Compound & Symmetry & Case & Functional & Remark & Result & lab value \\
\hline
Ti4InAlO2 & P-6m2 & -0.8% biaxial strain in the (10-10) plane & DFT-PBE & - & lattice constant c 14.10 Å; mass per unit volume 5.559 g cm⁻³; average nearest-neighbor distance ⟨d$_{NN}$⟩ 2.308 Å; minimum first-shell coordination distance d$_{min}$ of In 2.941 Å; largest In–ligand distance in the first coordination shell 3.001 Å; ε$_{⊥}$ (normal to the (10$\bar{1}$0) plane) 0.680 % & - \\
S2 Se2 Sn1 Ti1 & P3m1 & - & r²SCAN+rVV10 & - & lowest Γ-point phonon frequency excluding acoustic modes (imaginary reported as negative) 25.43 cm^-1 & - \\
ordered MoSe$_{0.75}$Te$_{1.25}$ & P3m1 & - & rev-vdW-DF2 & - & lattice constant a 3.447 Å; lattice constant c 27.35 Å; mass per unit volume 7.427 g cm⁻³; average nearest-neighbor distance ⟨d$_{NN}$⟩ 2.641 Å; minimum first-shell coordination distance d$_{min}$ of Se 2.562 Å; largest Se–ligand distance in the first coordination shell 2.563 Å & - \\
Fe3 Mn2 Pd7 & Fmmm & - & DFT-PBEsol & not the ground state & D(E) averaged from about 0.4 eV below to about 0.4 eV above E$_{F}$ 0.845 states/eV per atom; spin polarisation of the electronic states near the Fermi level -45.19 %; highest spin magnetic moment among all atomic sites 3.616 μB & - \\
In1 N3 Sc2 & Immm & - & DFT-PBE & doubtful: it includes the strain energy of another functional's geometry & E − E(C2/m order, 44% unlike pairs) 8.320 meV per atom & - \\
rock-salt barium monosulfide & - & (001) in-plane biaxial strain of +1.5%, no out-of-plane cell relaxation & DFT-PBEsol & doubtful & electron effective mass m* 0.42 m₀ & - \\
Co2 In7 Tm1 & I4/mmm & - & DFT-PBE & - & volume 22 Å3/atom & - \\
Cd1 Mg2 O3 & P$\bar{3}$m1 & - & DFT-PBEsol & - & mass per unit volume 5.472 g cm⁻³; average nearest-neighbor distance ⟨d$_{NN}$⟩ 2.157 Å; lattice constant a 3.083 Å; lattice constant c 7.705 Å; Cd-site bond length averaged over the 6 nearest neighbours 2.331 Å & - \\
Bi1 Hg1 O2 & P6$_{3}$/mmc & - & DFT-PBE & - & lattice constant a 3.665 Å; lattice constant c 13.93 Å; mass per unit volume 9.050 g cm⁻³; average nearest-neighbor distance ⟨d$_{NN}$⟩ 2.322 Å; minimum first-shell coordination distance d$_{min}$ of O 2.286 Å; largest O–ligand distance in the first coordination shell 2.430 Å & - \\
Sc$_{7}$Cl$_{10}$ (heptascandium decachloride) & C2/m & - & DFT-PBEsol & - & volume 24 Å3/atom & volume = 23.71 Å³/atom (diffraction) \\
ordered Sn$_{0.25}$Ge$_{0.75}$Se & Cm & [001], [010] shear strain component = +6.75% & PET-OMat-S (machine-learned potential) & - & energy relative to the unstrained structure 14.54 meV per atom; shear stress 2.699 GPa & - \\
O6 Ru1 Sr2 Ti1 & P4/mmm & - & MACE-MPA-0 (machine-learned potential) & - & volume 12 Å3/atom & - \\